CsK2ScP2O8 (P-3m1): calculated and measured properties

Lattice constant a. Measurements give 5.484 Å (293 K, diffraction) and 5.484 Å (glaserite type). Calculations give 5.501 Å with HSE06 and 5.507 Å with r2SCAN.

Lattice constant c. In the lab it is 7.916 Å (glaserite type) and 7.916 Å (293 K, diffraction). Calculations give 7.981 Å with HSE06 and 7.86 Å with r2SCAN.

Volume. Measurements give 14.72 Å³/atom (293 K, diffraction). Calculations give 13.95 Å³/atom with LDA, 14.75 Å³/atom with r2SCAN, 14.93 Å³/atom with HSE06, 14.48 Å³/atom with r²SCAN+rVV10, 14.58 Å³/atom with r²SCAN+D3(BJ)-ATM, 15.35 Å³/atom with SevenNet-l3i5 (machine-learned potential), 14.61 Å³/atom with PET-OMAD-S (machine-learned potential), 15.5 Å³/atom with vdW-DF2, 14.82 Å³/atom with HSE12, 14.4 Å³/atom with HSEsol, 14.59 Å³/atom with PBEsol and 14.44 Å³/atom with vdW-DF3-opt1.